DFT results

Fe3Rh (space group Fm-3m, no. 225), same cell size and shape as Fe3Al
functional: r²SCAN+rVV10
net spin moment: 2.34 Bohr magnetons per atom
expt.: unstrained Fe0.75Rh0.25 (alloy): saturation moment per atom = 2.39 μB (0 K)

Ge2Sc2S5 (space group P-3m1, no. 164)
functional: DFT-PBE
hole eff. mass (directional harmonic avg.): 0.536 mₑ

InB3Sb4 (space group R3m, no. 160)
functional: PET-OMAD-S (machine-learned potential)
G_VRH: 19.65 GPa
VRH Young's modulus: 53.54 GPa
elastic modulus C11: 129.6 GPa
elastic modulus C12: 39.50 GPa
elastic modulus C13: 42.76 GPa
elastic modulus C33: 83.96 GPa

cadmium sulfide (CdS) (space group F-43m, no. 216), same cell size and shape as CdSe
functional: HSE06@PBE
theoretical direct gap E_g,dir: 1.690 eV
expt.: unstrained CdS (sphalerite, F-43m): band gap = 2.42 eV (298 K)

WMoSe4 (space group Pmmn), -3% uniaxial strain along [001]
functional: GFN1-xTB (tight binding)
V/N: 18.9 Å³/atom

indium phosphide (InP)
functional: DFT-PBEsol
theoretical direct gap E_g,dir: 0.558 eV
expt.: band gap = 1.35 eV (sphalerite, at Γ)

Hf3TiNb2N6 (space group P-3m1, no. 164)
functional: LAK
density of states N(E) averaged over approximately E_F ± 0.4 eV: 0.349 states/eV per atom

selenium (Se) (space group Pm-3m, no. 221)
functional: MACE-MPA-0 (machine-learned potential)
V/N: 23.5 Å³/atom
expt.: Se (P21/c): volume = 28.47 Å³/atom (173 K, diffraction)

Sn2Si3Ge5 (space group C2, no. 5), under uniaxial strain of -3% in the [100] direction, other dimensions fixed
functional: GFN1-xTB (tight binding)
energy difference ΔE with respect to the unstrained lattice: 8.380 meV per atom
σ (uniaxial, tension positive): -3.658 GPa

CuGe2Zn3O6 (space group P4mm), at 6 GPa
functional: MS2
theoretical bandgap energy: 0.00 eV

CrMnTe2 (space group P4/mmm, no. 123)
functional: SevenNet-l3i5 (machine-learned potential)
V/N: 23.6 Å³/atom

zinc metatitanate (ZnTiO3) (space group C2/m, no. 12)
functional: DFT-PBEsol
remark: doubtful
hole eff. mass (directional harmonic avg.): 1.245 mₑ

rock salt zirconium nitride, +1.5% (001) biaxial strain, out-of-plane dimension fixed
functional: PET-MAD-S 1.6 (machine-learned potential)
remark: without LO-TO splitting
highest-frequency Γ mode without LO–TO splitting: 473 cm-1

Pb2HfNbO6 (space group Fm-3m, no. 225)
functional: DFT (LDA)
remark: doubtful: it includes the strain energy of another functional's geometry
E_form: -2.57 eV/atom

YLuAl2O6 (space group P-3m1, no. 164), (0001) biaxial strain, ε = -1.6%
functional: MACE-MPA-0+D3(BJ) (machine-learned potential)
energy difference ΔE with respect to the unstrained lattice: 4.094 meV per atom
average in-plane stress (σ_xx + σ_yy)/2 (tensile > 0): -3.668 GPa

SrFePt (space group Imma, no. 74), +2.4% axial strain in the [100] direction
functional: PET-OMat-S (machine-learned potential)
energy difference ΔE with respect to the unstrained lattice: 3.666 meV per atom
σ (uniaxial, tension positive): 2.370 GPa